{"compound": "gray antimony (Sb)", "method": "GGA-PBEsol", "volume [Å³/atom]": 29.6, "expt.": "volume = 30.14 Å³/atom (diffraction)"}
{"compound": "monoclinic ordered InP0.375As0.625", "space_group": "Pm, monoclinic", "system": "-2% biaxial strain in the (001) plane", "method": "GGA-PBEsol", "volume [Å³/atom]": 26.4}
{"compound": "ZrTaNb2N4", "space_group": "Pmm2", "system": "-1% biaxial strain in the (001) plane", "method": "PET-MAD-S 1.6 (machine-learned potential)", "energy relative to the unstrained cell [meV/atom]": 3.771, "mean in-plane stress, positive in tension [GPa]": -5.600}
{"compound": "Ga4TeSeS2", "system": "sheet", "method": "HSE06@PBE", "remark": "doubtful", "electron affinity [eV]": 3.45}
{"compound": "La3TiAl2O9", "space_group": "Cmmm", "system": "-0.8% biaxial strain in the (001) plane", "method": "GGA-PBEsol", "volume [Å³/atom]": 11.1}
{"compound": "MgZnSi2O6", "space_group": "R3", "method": "GGA-PBEsol", "hole mass (harmonic mean over directions) [m_e]": 2.194}
{"compound": "cubic GaAs", "system": "+1% uniaxial strain along [111]", "method": "bond-order (force field)", "volume [Å³/atom]": 22.8, "expt.": "unstrained GaAs (F-43m): volume = 22.59 Å³/atom (diffraction)"}
{"compound": "orthorhombic Hf4CN3", "space_group": "Pmmm, orthorhombic", "system": "+1.2% uniaxial strain along [001]", "method": "GGA-PBE", "computed band gap [eV]": 0.00}
{"compound": "orthorhombic Ru3Cu2NiAl6", "space_group": "Cmmm, orthorhombic", "system": "-3.6% uniaxial strain along [010]", "method": "LDA (VWN)", "density of states within about 0.4 eV of the Fermi level [states/eV per atom]": 0.320}
{"compound": "rhombohedral TiSi6C7", "space_group": "R3m, rhombohedral", "system": "+1.5% uniaxial strain along [0001], other dimensions held", "method": "GFN1-xTB (tight binding)", "mean electron mass [m_e]": 1.76}
{"compound": "orthorhombic PtPdGeSi", "space_group": "Pmn21, orthorhombic", "method": "WC", "computed band gap [eV]": 0.00}
{"compound": "trigonal ordered Al0.5In0.5N", "space_group": "P3m1, trigonal", "method": "AM05", "remark": "doubtful", "mean electronic relative permittivity": 6.407, "long-wavelength refractive index (mean over directions)": 2.531}